Computed values

Crystal & Symmetry & System & Method & Remark & Highest phonon wavenumber at q = 0 (without LO–TO splitting) [1/cm] & measured \\
\hline
monoclinic NbMoSi$_4$ & No. 12 & - & DFT (PBEsol) & without LO-TO splitting & 395 & - \\
HfTiSe2Te2 & P3m1 & - & rVV10 & without LO-TO splitting & 267 & - \\
CdI2-type zirconium(IV) telluride & - & +3% [11-20] uniaxial strain, lateral dimensions fixed & HSE06+D3(BJ) & without LO-TO splitting & 235 & - \\
rhombohedral ScInO & No. 166 & - & SevenNet-0 (machine-learned potential) & doubtful: it relaxed to a cell whose proportions differ from the given one's by over 8%; without LO-TO splitting & 466 & - \\
argutite (germanium oxide) & - & strained +4.5% in shear between [001] and [110] & DFT (r2SCAN) & without LO-TO splitting & 857 & unstrained GeO2 (rutile, P42/mnm): highest zone-centre phonon = 870 cm⁻¹ (single crystal, nonpolarized backscattering Raman) \\
orthorhombic CH$_3$Cl & No. 36 & at p = 3 GPa & rVV10 & without LO-TO splitting & 3120 & - \\
rock-salt zirconium mononitride & No. 225 & under biaxial strain of -2.4% in the (111) plane, other dimensions fixed & AM05 & without LO-TO splitting & 549 & - \\
Cs2PbH4 & I4/mmm & - & hybrid DFT (HSE06) & without LO-TO splitting & 881 & - \\